When undoped BN (P-6m2) is measured, the optical gap is 6.04 eV (deep-UV cryogenic micro-photoluminescence of the exciton). Calculations on N_i^0 in boron nitride [P-6m2] (48-atom supercell) with DFT-HSE06 yield a calculated maximum bandgap in the neighbourhood of the Fermi energy of 4.753 eV, a calculated ε(lowest unoccupied) − ε(highest occupied) of 0.000 eV, a net spin magnetisation per cell of 1 μ_B and a maximum local spin moment of 0.159 μ_B.
Calculations on V_O^0 (next to 1 W) in tetragonal tungstic oxide [P4/nmm] (supercell size: 32 atoms, chemical potential limit: W-rich) with DFT-r2SCAN yield a defect formation enthalpy ΔHf of 1.2 eV.
In the lab, NaNbO3 (Pbcm) shows a volume of 11.89 Å³/atom (diffraction). Calculations on NaNbO3 [C2/c] with MACE-MPA-0+D3(BJ) (machine-learned potential) yield a mean atomic volume of 14 Å³/atom.
With DFT-PBE, we obtain for In4Ga4AsP7 [Pm] a hole eff. mass (directional harmonic avg.) of 0.126 m_e and a mixing energy relative to InGaAs2 and InGaP2 in the Amm2 structure of 1.141 meV/atom.
Calculations on a (010)-oriented IrNiSi2 surface [Pmc21] (6.0 Å thick layer) with DFT-PBE yield an avg. NN distance rNN of 2.300 Å, a film thickness measured between the outermost atomic centers of 4.869 Å and a minimum interatomic distance of 2.299 Å.
Calculations on In3GaTeSe3 [P3m1] with vdW-DF2 (remark: doubtful: it includes the strain energy of another functional's geometry) yield a heat of formation of -0.4 eV per atom.
Calculations on a (111)-oriented LiAu3 surface [Pm-3m] (6.9 Å thick layer) with DFT-PBEsol yield an electron work function of 4.8 eV.
With DFT-PBEsol, we obtain for a (110)-oriented ScZrGa2 surface [Pmmm] (7.2 Å thick layer) an electron work function of 4.1 eV.